Computed values

titanium palladium silicide (Ti3Pd2Si3) (Cmcm) was studied in r2SCAN meta-GGA, where its V/N equals 15.0 Å^3/atom.
Within r2SCAN meta-GGA, rubidium bismuth hydride (Rb2BiH) (Pnma) is found to have a V/N of 44.3 Å^3/atom.
LuHgIn2 (P4/mmm) was studied in r2SCAN meta-GGA, where its V/N equals 23.1 Å^3/atom.
Within r2SCAN meta-GGA, CdVO2(PO4) (P1) is found to have a V/N of 11.8 Å^3/atom.
Within HSE06 hybrid DFT, barium silver oxide (BaAg2O4) (I4_1/a) is found to have a V/N of 15.0 Å^3/atom.
SrMgH2F2 (Cmc2_1) was studied in optB86b-vdW, where its V/N equals 13.1 Å^3/atom.
Within r2SCAN+rVV10, ordered Hg0.5Cd0.5 (P4/mmm) is found to have a V/N of 22.4 Å^3/atom.
Within r2SCAN meta-GGA, LaOs3B2 (P6/mmm) is found to have a V/N of 13.8 Å^3/atom.
calcium palladium silicide (Ca2Pd3Si) (R-3m) was studied in r2SCAN meta-GGA, where its V/N equals 18.2 Å^3/atom.
Cs2TaO3F (Cmmm) was studied in r2SCAN+rVV10, where its V/N equals 18.0 Å^3/atom.
Within r2SCAN+rVV10, potassium barium indium iodide (KBaInI4) (I2_12_12_1) is found to have a V/N of 40.5 Å^3/atom.
Within r2SCAN+rVV10, Y2GaS2 (P4/nmm) is found to have a V/N of 21.5 Å^3/atom.
Within r2SCAN meta-GGA, Ra2LuSbO6 (Fm-3m) is found to have a V/N of 15.1 Å^3/atom.
Within r2SCAN meta-GGA, ordered Hf0.75Ti0.25O2 (P2) is found to have a V/N of 11.7 Å^3/atom.
K2SnGeH6 (P2_1/m) was studied in r2SCAN+rVV10, where its V/N equals 17.0 Å^3/atom.
Be2GeO4 (P2_1/c) was studied in HSE06 hybrid DFT, where its V/N equals 9.5 Å^3/atom.
Within r2SCAN meta-GGA, potassium silver magnesium fluoride (KAgMg2F6) (P4/mmm) is found to have a V/N of 12.3 Å^3/atom.
Within DFT (PBEsol), intermetallic TiPd3 (I4/mmm) is found to have a V/N of 14.5 Å^3/atom. In experiments on TiPd3 (Pm-3m), the volume is 13.94 Å³/atom (diffraction).
Within r2SCAN meta-GGA, KAg2VO4 (I-42m) is found to have a V/N of 15.2 Å^3/atom.
cesium indium gallium telluride (CsIn3Ga2Te8) (C2/m) was studied in r2SCAN+rVV10, where its V/N equals 33.7 Å^3/atom.
Within r2SCAN meta-GGA, K2SrSb2O7 (C2/c) is found to have a V/N of 17.0 Å^3/atom.
Within DFT (PBE), intermetallic YbGa (Pm-3m) is found to have a V/N of 23.3 Å^3/atom. Experimentally, YbGa (P4/mmm) has a volume of 22.97 Å³/atom (diffraction).
Within r2SCAN meta-GGA, Nd2TiO2Se3 (Cmcm) is found to have a V/N of 21.3 Å^3/atom.
Within r2SCAN+rVV10, titanium monotelluride (P-6m2) is found to have a V/N of 21.1 Å^3/atom. Measurements on TiTe (P63/mmc) find a volume of 20.34 Å³/atom (diffraction).
NaHCl2 (C2/m) was studied in r2SCAN+rVV10, where its V/N equals 20.8 Å^3/atom.
intermetallic ErZn2Ga2 (I4/mmm) was studied in r2SCAN meta-GGA, where its V/N equals 17.6 Å^3/atom.
Within r2SCAN meta-GGA, intermetallic ThMgTl (P-62m) is found to have a V/N of 27.4 Å^3/atom.
Li2HgI4 (P-4m2) was studied in HSE06 hybrid DFT, where its V/N equals 41.5 Å^3/atom.
iridium(III) bromide (C2/m) was studied in r2SCAN+rVV10, where its V/N equals 26.2 Å^3/atom. In experiments on it, the volume is 25.96 Å³/atom (diffraction).
lutetium niobium cobalt germanide (LuNbCo2Ge4) (Immm) was studied in r2SCAN meta-GGA, where its V/N equals 15.8 Å^3/atom.
YbPdPb (P-62m) was studied in r2SCAN meta-GGA, where its V/N equals 22.7 Å^3/atom.
lithium magnesium boride (LiMgB) (Pnma) was studied in r2SCAN meta-GGA, where its V/N equals 14.8 Å^3/atom.